Computed values

compound & symmetry & functional & atomic volume [Å³ per atom] & measured \\
\hline
BaSr$_{2}$BiN & P4/mmm, tetragonal & r2SCAN+rVV10 & 30.0 & - \\
Hf$_{5}$Mn$_{7}$ & P-3m1, trigonal & DFT (r2SCAN) & 16.8 & - \\
Ca$_{2}$PdZn$_{16}$ & R3m, rhombohedral & DFT (r2SCAN) & 15.8 & - \\
BaInP & P3m1, trigonal & r2SCAN+rVV10 & 30.9 & - \\
Zr2Pd3Cu2 & C2/m & DFT (r2SCAN) & 15.8 & - \\
Ba$_{2}$AuGa & R3m, rhombohedral & r2SCAN+rVV10 & 39.9 & - \\
Zr6AgAu & Pm-3 & DFT (r2SCAN) & 21.1 & - \\
Na2CuAlF7 & Imma & r2SCAN+U & 11.8 & - \\
Ti$_{2}$MoGa$_{3}$ & Cmmm, orthorhombic & DFT (r2SCAN) & 15.4 & - \\
Sc$_{2}$Pt$_{2}$In$_{3}$Ga & Cm, monoclinic & DFT (r2SCAN) & 19.7 & - \\
CsNaMoO$_{4}$·2H$_{2}$O & P2$_{1}$2$_{1}$2$_{1}$, orthorhombic & DFT (r2SCAN) & 14.3 & volume 14.47 Å³/atom (295 K, diffraction) \\
CuCdCr$_{4}$S$_{8}$ & F-43m, cubic & DFT (r2SCAN) & 18.2 & - \\
RbLiPbCl$_{4}$ & P2$_{1}$/m, monoclinic & r2SCAN+rVV10 & 27.0 & - \\
Tl$_{2}$HfTe$_{3}$O$_{12}$ & R-3m, rhombohedral & DFT (r2SCAN) & 15.1 & - \\
TlNi2Se2 & I4/mmm & DFT (r2SCAN) & 20.2 & volume 20.28 Å³/atom (diffraction) \\
ScHf$_{3}$N$_{2}$ & P-3m1, trigonal & DFT (r2SCAN) & 15.6 & - \\
La$_{2}$Be$_{2}$SiO$_{7}$ & P-42$_{1}$m, tetragonal & DFT (r2SCAN) & 11.8 & - \\
BaBiO3 & Imma & DFT (r2SCAN) & 16.6 & BaBiO3 (C2/m): volume 16.42 Å³/atom (diffraction) \\
ErPtAl & Pnma, orthorhombic & DFT (r2SCAN) & 19.1 & - \\
PdAu$_{5}$ & Cmmm, orthorhombic & DFT (r2SCAN) & 17.1 & - \\
BaCu$_{2}$InS$_{4}$ & I-42m, tetragonal & DFT (r2SCAN) & 22.3 & - \\
SrAg$_{2}$GaAl & P4/nmm, tetragonal & DFT (r2SCAN) & 22.0 & - \\
Sc$_{6}$Pt$_{5}$Sn & P2/m, monoclinic & DFT (r2SCAN) & 18.5 & - \\
RbFePaO$_{4}$ & Imma, orthorhombic & r2SCAN+U & 16.7 & - \\